Simulation summary

Task: estimate the GGA-PBEsol result for TiTaGe2Si2 [F222] (-2.25% uniaxial strain along [100]).
Answer: mean density of states in a window of roughly ±0.2 eV centred on E_F 0.276 states/eV per atom, strain energy E_s 8.036 meV/atom and applied uniaxial stress (σ > 0 for tension) -7.607 GPa

Task: estimate the GGA-PBEsol result for trigonal AlSc4BN6 [P3m1, trigonal] (on the lattice of Ga4AlBN6).
Answer: calculated band gap 2.41 eV

Task: estimate the GGA-PBE result for an atomically thin sheet of In2SbAsSe3Te3.
Answer: E_vac − E_CBM 4.91 eV

Task: estimate the PET-OMat-S+D3(BJ) (machine-learned potential) result for rock salt sodium fluoride (-2% biaxial strain in the (111) plane).
Answer: strain energy E_s 3.073 meV/atom and average in-plane stress (tensile positive) -2.029 GPa

Task: estimate the GGA-PBEsol result for cubic W2CoTa [F-43m, cubic] (+2% biaxial strain in the (001) plane) (remark: not the ground state).
Answer: mean density of states in a window of roughly ±0.2 eV centred on E_F 0.784 states/eV per atom, ⟨v_F⟩ 2.723 10⁵ m/s, spin polarization near E_F 2.14 %, largest on-site spin moment 1.243 Bohr magnetons, strain energy E_s 12.02 meV/atom and average in-plane stress (tensile positive) 6.698 GPa

Q: What does GGA-PBE give for GaN (gallium nitride) (+2.4% biaxial strain in the (11-20) plane) (remark: without LO-TO splitting)?
A: The ω_max(Γ) is 617 cm^-1.
Experiment gives unstrained GaN (P63mc) a highest zone-centre phonon of 692 cm⁻¹ (300 K, inelastic x-ray scattering).

Task: estimate the SCAN result for orthorhombic CuPt3 [Pmmm, orthorhombic] (+2.4% uniaxial strain along [001]).
Answer: calculated band gap 0.00 eV

Task: estimate the r2SCAN meta-GGA result for tetragonal Ti4Ca2SrBaO12 [I4/mmm, tetragonal] (+1% biaxial strain in the (001) plane).
Answer: V/N 12.1 Å³ per atom

Q: What does PET-OMAD-S+D3(BJ) (machine-learned potential) give for hexagonal GaInY2O6 [P-6m2, hexagonal] (at 8 GPa)?
A: The V/N is 12.4 Å³ per atom.

Q: What does LAK give for CsCl-type CsI [Pm-3m]?
A: The calculated band gap is 4.47 eV.
When it is measured, the band gap is 6.14 eV (at 9 K, by three-photon spectroscopy, on a single crystal).

Q: What does GGA-PBE give for rhombohedral Hg2PI [R3m, rhombohedral] (remark: doubtful: it includes the strain energy of another functional's geometry)?
A: The E_form is -0.10 eV per atom.

Q: What does MACE-MPA-0 (machine-learned potential) give for tetragonal Sn2GeSiO8 [I-4, tetragonal]?
A: The V/N is 10.4 Å³ per atom.

Q: What does GGA-PBE give for an atomically thin sheet of ZrWS4 (+1% uniaxial strain in its plane, at right angles to a shortest lattice vector)?
A: The resulting in-plane strain in the transverse direction is -0.254 %.

Q: What does MACE-MPA-0 (machine-learned potential) give for KSrNbSbO6 [F-43m]?
A: The E_form is -2.33 eV per atom.

Q: What does GGA-PBEsol give for Ta2W2CN3 [Imm2] (+1.2% uniaxial strain along [100])?
A: The mean density of states in a window of roughly ±0.2 eV centred on E_F is 0.254 states/eV per atom, the strain energy E_s is 2.702 meV/atom and the applied uniaxial stress (σ > 0 for tension) is 7.149 GPa.

Q: What does GGA-PBEsol give for trigonal GaScYN3 [P3m1, trigonal]?
A: The E_form is -1.27 eV per atom.